| compound | space group | case | observed | functional | remark | calculated smallest direct gap [eV] |
|---|---|---|---|---|---|---|
| zinc-blende CdSe | #216 | at 2 GPa | CdSe (zincblende, F-43m) at ambient pressure: band gap 1.7 eV (300 K) | PBEsol+SOC | - | 0.423 |
| antifluorite Rb2Se | - | under biaxial strain of -0.75% in the (001) plane | - | PBEsol | - | 2.203 |
| K2NaInF6 | Fm-3m | - | - | HSE06 | - | 7.674 |
| zinc-blende SiGe | - | at 0.5 GPa | - | PBE0 | - | 3.147 |
| InAl3P4 | R3m | on the lattice of InAl3As4 | - | B3LYP | - | 2.523 |
| AlAs | - | keeping the AlP lattice | unstrained AlAs (zincblende, F-43m): smallest direct gap 2.95 eV (300 K) | HSE06@PBE | - | 3.811 |
| SiB6 | Pm-3m | - | SiB6 (Pnnm): band gap 0.5 eV (approximate) | TPSS | doubtful: the gap is so narrow that the bands may be crossed or inverted | 0.660 |
| SnSi3 | #42 | under biaxial strain of -0.5% in the (001) plane | - | optB88-vdW | doubtful: the gap is so narrow that the bands may be crossed or inverted | 0.355 |
| InGaN2 | R3m | +0.5% uniaxial strain along [0001] | In0.5Ga0.5N (alloy, wurtzite, P63mc): band gap 1.75 eV (film, 295 K, optical absorption) | PBEsol | - | 0.164 |
| antifluorite Na2Te | - | - | - | PBE0@PBE | - | 3.532 |
| AlInN2 | #160 | - | Al0.5In0.5N (alloy, wurtzite, P63mc): optical gap 2.56 eV (film, sputtered on sapphire, degenerate n-type 10^20-10^21 cm-3, Burstein-Moss shifted) | PBE | - | 0.839 |
| zinc-blende AlP | #216 | +2.4% (001) biaxial strain, out-of-plane dimension fixed | unstrained AlP (F-43m): smallest direct gap 3.62 eV (experimental value from Madelung's handbook) | r2SCAN | - | 3.429 |